WPd₂Ag (P4/mmm, #123), -0.75% biaxial strain in the (001) plane | rMS-RPBEl | cell volume per atom: 15.4 A^3/atom
InZr₂Ti (P4/mmm, #123) | LDA | cell volume per atom: 20.1 A^3/atom
Sn4SSe3 (R-3m) | PET-OMAD-S (machine-learned potential) | cell volume per atom: 25.6 A^3/atom
Hf₂SiGe (Amm2, #38) | optB88-vdW | cell volume per atom: 17.9 A^3/atom
W2B (I4/mcm), -0.75% biaxial strain in the (110) plane | r²SCAN | cell volume per atom: 12.1 A^3/atom; vs expt.: unstrained W2B (I4/mcm): volume 12.26 Å³/atom (diffraction)
SnHf₃O₈ (Immm, #71) | r²SCAN | cell volume per atom: 12.5 A^3/atom
ScNiAs (F4̄3m, #216), -0.5% biaxial strain in the (001) plane | AM05 | cell volume per atom: 15.9 A^3/atom
Cu10InSn (C2/m) | PBEsol | cell volume per atom: 12.9 A^3/atom